DFT results

Experiment gives YHg (Pm-3m) a volume of 24.96 Å³/atom (diffraction). PET-MAD-S 1.6 (machine-learned potential) predicts that YHg [Pm-3m] has a volume of 25.7 Å3/atom.
When GeSe (Pnma) is measured, the volume is 22.57 Å³/atom (diffraction). rev-vdW-DF2 predicts that orthorhombic germanium monoselenide has a volume of 23.6 Å3/atom.
PBE+D3(BJ) predicts that molybdenum diselenide [P21/m] has a volume of 20.1 Å3/atom.
As measured, GeO2 (P42/mnm) has a volume of 9.26 Å³/atom (diffraction). rigid-ion Morse (force field) gives germania [P63/mmc] a volume of 20.8 Å3/atom.
SevenNet-l3i5 (machine-learned potential) predicts that FeSi [P63/mmc] has a volume of 11.2 Å3/atom.
Experiment gives MoB2 (P6/mmm) a volume of 8.14 Å³/atom (diffraction). PET-MAD-S 1.6 (machine-learned potential) predicts that α-MoB2 [P6/mmm] has a volume of 8.8 Å3/atom.
PET-OMAD-S (machine-learned potential) gives TaP [I41md] a volume of 15.4 Å3/atom.
Experimentally, Rb2Se (Fm-3m) has a volume of 42.97 Å³/atom (diffraction). DFT (PBE) gives cubic rubidium selenide a volume of 44.3 Å3/atom.
In experiments on BaCO3 (Pnma), the volume is 15.23 Å³/atom (298 K, diffraction). PET-MAD-S 1.6 (machine-learned potential) gives BaCO3 [R3m] a volume of 14.8 Å3/atom.
DFT (PBE) gives RuV2WO10 [Pmn21] a volume of 15.9 Å3/atom.
When Si (Fd-3m) is measured, the volume is 20.02 Å³/atom (298 K, diffraction). DFT (PBEsol) gives silicon-I a volume of 20.1 Å3/atom.
DFT (PBEsol) gives SrCd2P2 [C2/m] a volume of 23.1 Å3/atom.
r2SCAN meta-GGA gives Sr2HfSnO6 [I4/m] a volume of 13.5 Å3/atom.
In experiments on PtSi (Pnma), the volume is 14.95 Å³/atom (diffraction). DFT (PBE) gives orthorhombic platinum silicide [Pnma] a volume of 15.4 Å3/atom.
Experimentally, AgF2 (Pbca) has a volume of 13.59 Å³/atom (diffraction). r2SCAN+D3(BJ) predicts that alpha-silver difluoride [Pbca] has a volume of 13.6 Å3/atom.
AM05 predicts that Ag3SbSe3 [R3c] has a volume of 22.9 Å3/atom.